Computed values

- Hg3Mg2Zn2Se7 (space group P1): SOGGA (remark: doubtful: it includes the strain energy of another functional's geometry) Hg₃Zn₄Se₇–Hg₃Mg₄Se₇ mixing energy (R3 endmembers as reference) 2.340 meV atom⁻¹
- LuHfNO2 (space group I212121): HSE06 ΔE_f -2.95 eV atom⁻¹
- BeInAlTeSe₃ (space group P1), P = 6 GPa: r²SCAN (remark: without LO-TO splitting) ω_max(Γ) 514 1/cm
- TaSiC2 (space group P63mc): r²SCAN (remark: without LO-TO splitting) ω_max(Γ) 723 1/cm
- ordered VW₀.₅Mo₀.₅ (space group Fm3̄m), P = 6 GPa: PBEsol D(E) averaged from about 0.2 eV below to about 0.2 eV above E_F 0.673 states/eV per atom, average v_F 6.600 10⁵ m/s
- LiBa₂CuP₂ (space group P6̄m2): MVS theoretical smallest direct gap 0.987 eV
- BaPt₃Ga₂ (space group P6/mmm): r²SCAN theoretical density 12.50 g/cm3, mean distance to the closest neighbouring atom 2.717 Å, lattice parameter a 5.760 Å, length of lattice vector c 3.985 Å, mean distance d_avg of the 6 nearest atoms from the Ga site 2.595 Å
- SrCuZn2Ga (space group Imm2): PET-MAD-S 1.6 (machine-learned potential) G_H 27.71 GPa, E_Hill 72.09 GPa, ν (Hill average) 0.301, speed of sound (longitudinal, polycrystalline) 4.011 km s⁻¹, polycrystalline transverse sound velocity 2.141 km s⁻¹, Debye temperature from elastic wave velocities 265.4 K
- Pb₂SnS₂Te (space group P3̄m1), uniaxial strain ∥ [0001]: +1.2%: PET-OMAD-S (machine-learned potential) strain-induced change in total energy 0.479 meV atom⁻¹, uniaxial normal stress (compression negative) 0.484 GPa
- Cs₂AgRhH₆ (space group P3̄m1): LAK (remark: doubtful) average electron effective mass 0.84 m₀
- Cd₄Zn₃Se₇ (space group R3m): Stillinger-Weber (force field) (remark: without LO-TO splitting) ω_max(Γ) 319 1/cm
- SiSe₂ (space group Ibam), P = 6 GPa: HSE06+D3 d_max from Se to its first coordination shell 2.252 Å, volumetric strain -25.11 %
- Co₃Ga (space group I4/mmm): r²SCAN D(E) averaged from about 0.4 eV below to about 0.4 eV above E_F 0.796 states/eV per atom, spin polarization P close to the Fermi level -62.54 %, highest Γ-point phonon frequency of the simulation cell 278.4 1/cm, largest local spin magnetic moment μ_spin 2.099 μB
- NaLiTe (space group P6̄2m): r²SCAN (remark: doubtful) average electron effective mass 0.40 m₀
- half-Heusler LuPtBi: SCAN cell volume per atom 23.6 Å3/atom
- AgCuGa₂O₄ (space group P6̄m2), (0001) plane strained biaxially by -3.6%, remaining dimensions unchanged: HSE06 lowest optical-branch frequency at the BZ center (negative for an imaginary mode) 35.53 1/cm
- Ba₂IrNiO₆ (space group Fm3̄m), under biaxial strain of +3% in the (001) plane: r²SCAN lowest optical-branch frequency at the BZ center (negative for an imaginary mode) 105.5 1/cm
- V₅Ga (space group Cmmm): WC D(E) averaged from about 0.2 eV below to about 0.2 eV above E_F 1.016 states/eV per atom
- CdZn₄S₄Se (space group R3m): HSE06 theoretical energy band gap 1.82 eV
- Pt₂IrAg (space group Pmmm): vdW-DF3-opt2 D(E) averaged from about 0.2 eV below to about 0.2 eV above E_F 1.308 states/eV per atom, average v_F 2.593 10⁵ m/s
- wurtzite InAs (space group P63mc): HISS cell volume per atom 27.9 Å3/atom; vs measured: InAs (F-43m): volume = 27.79 Å³/atom (diffraction)
- Na₂SiN₂ (space group C2/m): PET-OMat-S (machine-learned potential) G_H 13.15 GPa, E_Hill 35.68 GPa, ν (Hill average) 0.356
- Cr3Si-type Ti₃Pt, P = 3 GPa: MEAM (force field) (remark: without LO-TO splitting) ω_max(Γ) 381 1/cm
- Cu₂In (space group R3m): PBEsol cell volume per atom 15.3 Å3/atom
- β-NaS, under biaxial strain of +2% in the (0001) plane: PBEsol ε_zz (z normal to the (0001) plane) -0.886 %
- BaCdCu₂P₂ (space group P3̄m1): LDA cell volume per atom 18.2 Å3/atom
- CuAl₃ (space group Pm3̄n): r²SCAN cell volume per atom 14.9 Å3/atom
- PdGe (space group P213): PET-OMAD-S (machine-learned potential) cell volume per atom 15.3 Å3/atom; vs measured: PdGe (Pnma): volume = 15.75 Å³/atom (diffraction)
- KCu₃SSe (space group P3m1): r²SCAN theoretical energy band gap 1.34 eV
- Mg₄SnSe₂Te₃ (space group R3m): r²SCAN theoretical energy band gap 0.31 eV
- LiTiRhPb (space group F4̄3m): PBEsol lowest optical-branch frequency at the BZ center (negative for an imaginary mode) 164.6 1/cm, relative permittivity ε_r (electronic contribution, averaged over directions) 22.82, isotropic average of the lattice thermal conductivity tensor at 300 K 6.922 W m⁻¹ K⁻¹, orientation-averaged phonon thermal conductivity at 300 K for isotopically pure material 6.963 W m⁻¹ K⁻¹, long-wavelength index of refraction (isotropic average) 4.777, double refraction (n_e − n_o) 0.000
- In₂GaAlAs₄ (space group R3m): HSE06 theoretical energy band gap 0.79 eV